Computed values

formula; space group; case; observed; functional; remark; volume per atom [Å³ per atom]
S4Se2Te2V3W; P3m1, no. 156; -; -; rev-vdW-DF2; -; 19.7
Sc3Hf2N4; R-3m; -1% uniaxial strain along [0001]; -; r2SCAN; -; 12.8
AlAsInSb; Pmmn, no. 59; -; -; MACE-MPA-0 (machine-learned potential); -; 23.5
Pd4V5W3; Imm2, no. 44; -; -; r2SCAN; -; 14.5
C5Si3TaTi; Cm, no. 8; +2% [001] uniaxial strain; -; PBEsol; -; 11.7
YRu2Cd3; P6/mmm; at 20 GPa; -; PBEsol; -; 17.1
C6H18Si2S; C2/c; -; volume 10.43 Å³/atom (100 K, diffraction); HSE06+D3; -; 10.1
O5TiW; Pmc21, no. 26; -; -; PBEsol; -; 15.9
Ge2O7Sr3; I4/mmm, no. 139; -; -; r2SCAN; -; 12.2
Co2GeSi; Cm, no. 8; -1.6% [001] uniaxial strain; -; MACE-MPA-0 (machine-learned potential); -; 12.5
CuGa2MnPd4; P4/mmm, no. 123; at 6 gigapascals; -; PBEsol; -; 13.4
lead hafnate; I4/m, no. 87; at 5 gigapascals; PbHfO3 (Pbam) at ambient pressure: volume 14.10 Å³/atom (100 K, diffraction); PBEsol; -; 15.0
BeSe2; Pnnm, no. 58; at 2 gigapascals; -; GFN1-xTB (tight binding); -; 16.8
CoAu3In4; P-3m1; -; -; HSE12s+SOC; doubtful: the run may have ended in a false, metastable or unconverged electronic or spin state; 21.5
Cr3Fe; Cmcm, no. 63; under biaxial strain of -0.8% in the (001) plane; -; r2SCAN; -; 11.2
Ni12AlSb3; P4/mmm; -; -; HSE06; -; 12.1